First-principles data

* Cd3PdRb in R-3m: r2SCAN+rVV10 cell volume per atom 27.9 Å³ per atom
* V7RuSr16O32 in C2/m: r2SCAN+U cell volume per atom 13.3 Å³ per atom
* Ag3Sn3Se8 in R-3m: r2SCAN+rVV10 cell volume per atom 25.4 Å³ per atom
* Nb3InO9 in P2_1/c: r²SCAN cell volume per atom 13.0 Å³ per atom
* Sn3Rb2Br8 in C2/m: r2SCAN+rVV10 cell volume per atom 38.3 Å³ per atom
* Heusler PbPd2Y: r²SCAN cell volume per atom 20.0 Å³ per atom [expt.: volume = 19.46 Å³/atom (diffraction)]
* AlNi5Fe2 in I4/mmm: r²SCAN cell volume per atom 11.1 Å³ per atom
* Fe3Zr2Si in P6_3/mmc: r²SCAN cell volume per atom 14.6 Å³ per atom
* NbO2 in I4_1/a, nonmagnetic calculation: r²SCAN cell volume per atom 11.7 Å³ per atom
* BeAl2O4 in Pnma: r2SCAN+rVV10 cell volume per atom 8.1 Å³ per atom [expt.: volume = 8.14 Å³/atom (diffraction)]
* VFeCo4Ga2 in P4/mmm: r²SCAN cell volume per atom 11.7 Å³ per atom
* SnIn2ZnP4 in I-42m: HSE06 cell volume per atom 24.2 Å³ per atom
* FeCd2SbO6 in R3: r2SCAN+U cell volume per atom 12.4 Å³ per atom
* half-Heusler BiMgLi: r²SCAN cell volume per atom 25.9 Å³ per atom
* SnCu16Ca7S16 in P-3m1: r2SCANh cell volume per atom 17.3 Å³ per atom
* VAlO4 in P-1: r²SCAN cell volume per atom 11.8 Å³ per atom
* BaGe2O5 in Cmce: HSEsol cell volume per atom 11.9 Å³ per atom
* BaAs2Se4 in P2_1/c: r2SCAN+rVV10 cell volume per atom 27.6 Å³ per atom
* Zn5Mn in Cmmm: r²SCAN cell volume per atom 14.0 Å³ per atom
* spinel Mg2GeO4: r2SCAN+rVV10 cell volume per atom 9.9 Å³ per atom [expt.: volume = 10.01 Å³/atom (diffraction)]
* AlCuTeSe in Cc: HSE06+D3 cell volume per atom 23.5 Å³ per atom
* Tl4GeS4 in Cc: r²SCAN cell volume per atom 28.7 Å³ per atom [expt.: volume = 27.51 Å³/atom (diffraction)]
* RuV8 in I4/mmm: r²SCAN cell volume per atom 13.2 Å³ per atom
* BaNi2Sn2 in P4/nmm: r2SCAN+rVV10 cell volume per atom 21.8 Å³ per atom